Benchmark for NpSi (Pnma)

Volume. Measurements give 21.18 Å³/atom (diffraction). Calculations give 22.6 Å³/atom with r2SCAN.